| Compound | Space group | Method | Result | expt. |
|---|---|---|---|---|
| tetragonal O6ReSr2Tc | I4/m, tetragonal | DFT-r2SCAN | largest atomic moment 1.41 μB; magnetisation 0.00 T | - |
| monoclinic CsGaS3 | P2_1/c, monoclinic | DFT-HSE06 | theoretical band gap 3.67 eV | band gap 2.78 eV (powder, optical absorption edge) |
| Ni3Co4O9 | Imm2 | r2SCAN+U | net magnetic moment 0.00 μB per atom | - |
| trigonal Eu4H2O3 | P-3m1, trigonal | DFT-PBE | net magnetic moment 3.11 μB per atom | - |